PBEsol run on stannite Cu2CdSnSe4 (I-42m), +1% biaxial strain in the (001) plane, other dimensions held finished: calculated bandgap energy = 0.00 eV; vs experimental value: unstrained Cu2CdSnSe4 (tetragonal, I-42m): band gap = 0.89 eV
r2SCAN+rVV10 run on Sn2MgO3 (P4/nmm) finished: calculated bandgap energy = 1.32 eV
MS2 run on calcium-ferrite-type CaCo2O4 finished: calculated bandgap energy = 1.76 eV
GW (G0W0@PBE) run on tetragonal zirconia, -1.2% biaxial strain in the (001) plane finished: calculated bandgap energy = 5.71 eV; vs experimental value: unstrained ZrO2 (tetragonal, P42/nmc): band gap = 5.8 eV
LAK run on monoclinic Si4 Ta1 Ti3 (#6) finished: calculated bandgap energy = 0.00 eV
PBEsol run on trigonal Hf2 S1 Se3 (#164), P-3m1 order with 12% unlike pairs finished: calculated bandgap energy = 0.21 eV; vs experimental value: Hf2 S1 Se3 (alloy, P-3m1): band gap = 1.35 eV (300 K, optical absorption edge)
HSE06@PBE run on ReO3-type tungsten trioxide, -1.5% uniaxial strain along [001] finished: calculated bandgap energy = 2.14 eV; vs experimental value: unstrained WO3 (phase not stated): band gap = 2.8 eV (orthorhombic)
GW (G0W0@PBE) run on cubic titanium dioxide (#205), on the lattice of SnO2 finished: calculated bandgap energy = 2.07 eV; vs experimental value: unstrained TiO2 (phase not stated): band gap = 3.21 eV (approximate)